- ZrTa2W3 (space group P4/mmm): PBEsol stiffness matrix element C33 313.0 GPa, stiffness matrix element C44 59.75 GPa, intraband plasma frequency ωp (isotropic average) 7.027 eV, ħω_p,ab 7.718 eV, c-axis Drude plasma frequency 5.383 eV, ρ × λ (directional average) 6.161 10⁻¹⁶ Ω m²
- WTaTiC₃ (space group P6̄, hexagonal): rev-vdW-DF2 (remark: without LO-TO splitting) ω_max(Γ) 669 1/cm
- Hf₂WN (space group Immm, orthorhombic): N12 volume 15.6 Å^3/atom
- beta-HgS (space group F4̄3m, cubic), [001] axis strained uniaxially by -1%: HSEsol calculated direct band gap 0.313 eV, E_strain 0.446 meV atom⁻¹, uniaxial stress (tension positive) -0.470 GPa; vs experiment: HgS (F-43m): optical gap 0.54 eV (film, absorption edge from transmission and reflection)
- WCu₅Al₄ (space group P4/mmm, tetragonal): r²SCAN volume 12.9 Å^3/atom
- Ir₅LiAl₄ (space group P4/mmm, tetragonal): PET-MAD-S 1.6 (machine-learned potential) (remark: without LO-TO splitting) ω_max(Γ) 525 1/cm
- Sr₂Ni₂Ru₂Si₃Ge (space group C2, monoclinic), -0.75% equibiaxial strain in (001): r²SCAN N(E) within ~0.2 eV of EF 0.345 states/eV per atom, E_strain 1.141 meV atom⁻¹, ⟨σ∥⟩ (tension positive) -1.437 GPa
- HfMo₂C₃ (space group P3̄m1, trigonal): PBEsol (remark: without LO-TO splitting) ω_max(Γ) 667 1/cm
- Li3Cl2At (space group Imm2), +1.2% biaxial strain in the (001) plane: r²SCAN (remark: without LO-TO splitting) ω_max(Γ) 371 1/cm
- CoPdAg₂In (space group P3m1, trigonal): r²SCAN+rVV10 total magnetic moment per atom 0.42 μB/atom
- CaLaRu₂Sn₂ (space group P4mm, tetragonal), +3% equibiaxial strain in (001): r²SCAN lowest q = 0 optical phonon frequency ν_opt (minus sign if imaginary) 73.42 1/cm
- RbClF (space group I4/mmm): PBEsol (remark: doubtful) directionally averaged hole effective mass (harmonic mean) 3.536 m₀
- NbMo (space group Imma): PET-OMAD-S (machine-learned potential) formation energy per atom -0.11 eV/atom
- HfRuN₂ (space group Pmma, orthorhombic): r²SCAN+SOC N(E) within ~0.2 eV of EF 0.423 states/eV per atom
- kesterite-type Cu₂ZnGeS₄, -3% equibiaxial strain in (110): MACE-MPA-0+D3(BJ) (machine-learned potential) lowest q = 0 optical phonon frequency ν_opt (minus sign if imaginary) 65.81 1/cm
- Rb₂LiAlF₆ (space group P3̄m1, trigonal): r²SCAN volume 14.6 Å^3/atom